DFT results

Q: What does PBE0 give for the point defect Pb$_{\mathrm{i}}^{0}$ in macedonite (PbTiO$_{3}$) (30-atom cell)?
A: The calculated largest E$_{g}$ near the Fermi energy is 1.792 eV and the calculated HOMO-LUMO gap is 0.802 eV.

Task: estimate the LAK result for a neutral Zr-on-Hf antisite in HfZr3 (P-6m2) (36-atom cell).
Answer: average DOS within approximately ±0.4 eV of the Fermi level 0.785 states/eV per atom

Task: estimate the PBEsol result for the (010) face of anticotunnite Na$_{2}$S (8.6 Å film).
Answer: electron affinity (EA) 2.11 eV

Q: What does PBE+SOC give for the point defect N$_{\mathrm{C}}$ in a sheet of YCBr (25% N)?
A: The average DOS within approximately ±0.4 eV of the Fermi level is 0.197 states/eV per atom.

Q: What does LDA give for a nanosheet of alpha-GeSe (Pnma, No. 62) (2 layers)?
A: The valence band maximum below the vacuum level is 4.79 eV.
Experimentally, GeSe (orthorhombic layered, Pnma) has an ionisation energy of 5.48 eV (XPS).

Task: estimate the PBE result for the (001) surface of rutile TiO2 (P42/mnm) (7.4 Å film).
Answer: electron affinity (EA) 4.15 eV
Experiment gives TiO2 (rutile, P42/mnm) an electron affinity of 3.9 eV (approximate).

Q: What does PBE+D3(BJ) give for monoclinic ordered Si$_{0.25}$Ge$_{0.75}$O$_{2}$ (C2, No. 5) (remark: doubtful: it includes the strain energy of another functional's geometry)?
A: The E$_{mix}$ (ref. GeO$_{2}$ and SiO$_{2}$, both P41212) is 6.301 meV atom⁻¹.

Q: What does PBEsol give for trigonal InGaAlSb$_{3}$ (P3m1, No. 156)?
A: The volume is 30.8 Å3/atom.

Task: estimate the LDA result for orthorhombic VWSi$_{4}$ (Cmmm, No. 65).
Answer: calculated band-gap energy 0.00 eV

Task: estimate the PBE result for the point defect Mo$_{\mathrm{i}}^{0}$ in trigonal TiMoN (P31m, No. 157) (27-atom cell).
Answer: largest atomic shift in the host crystal 2.018 Å

Task: estimate the vdW-DF result for monoclinic Li$_{4}$Mg$_{2}$SiGeO$_{8}$ (Pm, No. 6).
Answer: volume 11.3 Å3/atom

Q: What does HSE06@PBE give for the point defect N$_{\mathrm{O}}$ (site 3 of 8) in triclinic Y$_{2}$TaNbO$_{8}$ (P1, No. 1) (1 in 16)?
A: The calculated largest E$_{g}$ near the Fermi energy is 2.368 eV, the calculated HOMO-LUMO gap is 1.809 eV, the total magnetization of the cell is 1 μB and the maximum local spin moment is 0.218 μB.